PBEsol predicts that ordered CaTi<sub>0.5</sub>Zr<sub>0.5</sub>O<sub>3</sub> (P4/mcc) has a volume of 12.0 Å³ per atom. MACE-MPA-0 (machine-learned potential) gives Bi<sub>2</sub>LiPZn<sub>4</sub> (P4/mmm) a volume of 27.8 Å³ per atom. PBEsol gives NbTi<sub>9</sub> (P-6m2) (external pressure of 20 GPa) a volume of 14.7 Å³ per atom. PBEsol predicts that Co<sub>3</sub>Ge<sub>2</sub>Hf<sub>3</sub>Si (P-6) has a volume of 14.5 Å³ per atom. PBEsol gives Al<sub>2</sub>HfO<sub>6</sub>Sr (R32) a volume of 10.1 Å³ per atom. PBEsol gives H<sub>2</sub>Mg<sub>2</sub>O<sub>5</sub>Si (Imm2) (biaxially strained by +2% in the (001) plane) a volume of 11.8 Å³ per atom. PET-OMat-S (machine-learned potential) predicts that B2 NiMn (Pm-3m) (at 4 GPa) has a volume of 12.1 Å³ per atom. As measured, NiMn (Pm-3m) at ambient pressure has a volume of 13.23 Å³/atom (diffraction). PBE+D3(BJ) predicts that PtS<sub>5</sub>SeSn<sub>2</sub> (Cm) (biaxially strained by +2% in the (100) plane) has a volume of 22.2 Å³ per atom. GFN1-xTB (tight binding) predicts that AlB<sub>3</sub>N<sub>3</sub>P (Cm) (biaxially strained by +2% in the (001) plane) has a volume of 10.6 Å³ per atom. PBE+D3(BJ) gives Hf3Ta2S6Se4 (P3m1) (-1.2% biaxial strain in the (0001) plane) a volume of 20.9 Å³ per atom. SevenNet-l3i5 (machine-learned potential) predicts that Cu<sub>3</sub>Rh<sub>3</sub>Sn<sub>2</sub> (R-3m) has a volume of 15.2 Å³ per atom. PBEsol predicts that C<sub>2</sub>TaTi (R-3m) has a volume of 10.5 Å³ per atom. LDA predicts that rutile SnO2 (P42/mnm) (+2% biaxial strain in the (001) plane) has a volume of 12.2 Å³ per atom. In the lab, unstrained SnO2 (P42/mnm) shows a volume of 11.92 Å³/atom (diffraction). PBEsol predicts that CNTa<sub>4</sub> (P312) has a volume of 13.3 Å³ per atom. PBEsol gives K2NiF4-type Ca2GeO4 (I4/mmm) (at 5 GPa) a volume of 11.3 Å³ per atom. Experimentally, Ca2GeO4 (Pnma) at ambient pressure has a volume of 14.46 Å³/atom (295 K, diffraction). PBEsol predicts that GeN<sub>4</sub>Si<sub>2</sub> (P2<sub>1</sub>/m) (+1.6% uniaxial deformation along [010]) has a volume of 11.2 Å³ per atom.